DFT results

* cubic SrF2 (space group Fm-3m): r2SCAN electronic permittivity 2.16; vs experiment: electronic permittivity 2.07 (fluorite)
* Li2GeO3 (space group Cmc2_1): HSE06 lattice constant a 9.601 Å, lattice constant b 5.463 Å, lattice constant c 4.862 Å; vs experiment: a = 9.634, b = 5.481, c = 4.843 Å (diffraction, on the paper's own axes)
* Re2C (space group P6_3/mmc): BLYP volume 12 Å³/atom
* fluorite-type SrCl2 (space group Fm-3m): rev-vdW-DF2 TO phonon at Γ 142 cm⁻¹; vs experiment: zone-centre TO phonon 148 cm⁻¹ (fluorite, 298 K)
* EuO (space group Fm-3m): BEEF-vdW calculated band gap 0.0 eV; vs experiment: band gap 1.12 eV
* NdB4 (space group P4/mbm): rev-vdW-DF2 formation energy -0.6 eV/atom; vs experiment: formation enthalpy -266 kJ/mol (give or take 0.016, at 298 K)
* cyanospinel K2Cd(CN)4: HSEsol calculated least direct gap 7.76 eV
* chalcopyrite ZnSnAs2 (space group I-42d): r2SCAN isotropic shear modulus 35.6 GPa, isotropic Young's modulus 89.8 GPa, isotropic Poisson's ratio 0.260, elastic constant C11 93.3 GPa, elastic constant C12 46.7 GPa, elastic constant C13 46.3 GPa; vs experiment: Young's modulus 98 GPa
* Ir2S3 (space group Pbcn): LDA volume 15 Å³/atom
* Zr5Pb3 (space group P6_3/mcm): r2SCAN+D4 lattice constant a 8.611 Å, lattice constant c 5.850 Å; vs experiment: a = 8.53 Å (Mn5Si3 type)
* delafossite CuInO2 (space group R-3m): B3LYP highest phonon at Γ with LO-TO splitting 699 cm⁻¹
* B3 BeTe, single point on the r2SCAN geometry: r2SCAN with independent particles and G0W0's gap, at 589 nm refractive index 2.60, birefringence 0.000; vs experiment: refractive index 2.65 (at 589 nm)
* Y2Fe14B (space group P4_2/mnm): MS2 lattice constant a 8.637 Å, lattice constant c 11.855 Å; vs experiment: a = 8.757, c = 12.026 Å (tetragonal)
* In4Se3 (space group Pnnm): LDA lattice constant a 12.104 Å, lattice constant b 14.751 Å, lattice constant c 4.082 Å; vs experiment: a = 15.287, b = 12.306, c = 4.08 Å (powder X-ray diffraction, on the paper's own axes)
* Heusler Mn2VAl: MACE-MPA-0 (a learned potential that was trained on PBE), at its own relaxed structure and not DFT's formation energy -0.3 eV/atom
* Fe2As (space group P4/nmm): PBE0 lattice constant a 3.742 Å, lattice constant c 6.129 Å; vs experiment: a = 3.634, c = 5.985 Å (Cu2Sb type)